First-principles data

## Sb2Al3PAs4 (space group Imm2)
LAK results
remark: doubtful: it includes the strain energy of another functional's geometry
formation energy: -0.08 eV per atom

## Fe2MnPd (space group Fm-3m)
DFT (PBEsol) results
formation energy: 0.24 eV per atom

## NdCuSi (space group P4/nmm)
PET-OMat-S (machine-learned potential) results
formation energy: -0.57 eV per atom

## Zr3Ti3Sn2 (space group P-6m2)
BLYP results
remark: doubtful: it includes the strain energy of another functional's geometry
formation energy: -0.13 eV per atom

## BeAg2SiTeSe3 (space group P1)
HSE06 hybrid DFT results
remark: doubtful: it includes the strain energy of another functional's geometry
formation energy: -0.43 eV per atom

## Ba6Ni5O15 (space group R32)
vdW-DF2 results
formation energy: -2.10 eV per atom

## TiSn2S4Se2 (space group C2/m)
rev-vdW-DF2 results
formation energy: -0.69 eV per atom

## Bi6Se4S2Te3 (space group C2/m)
r2SCAN+D3(BJ) results
formation energy: -0.35 eV per atom

## PtCuPO2 (space group Cmc21)
r2SCAN meta-GGA results
formation energy: -0.97 eV per atom

## Ge5S4Se6 (space group P3m1)
rev-vdW-DF2 results
formation energy: -0.19 eV per atom

## SnGeSe2 (space group P21/c)
rev-vdW-DF2 results
formation energy: -0.36 eV per atom

## Mg3NiO4 (space group Cmmm)
HSE06 hybrid DFT results
formation energy: -2.48 eV per atom

## TaRuAgAl (space group F-43m)
DFT-LDA results
formation energy: -0.10 eV per atom

## NbMoInC (space group P-3m1)
DFT (PBEsol) results
formation energy: -0.29 eV per atom

## Ag5Si3 (space group C2/m)
HSE06 hybrid DFT results
formation energy: 0.28 eV per atom

## α-USi2
TM results
formation energy: -0.43 eV per atom
measured: formation enthalpy -131 kJ/mol (direct-reaction calorimetry)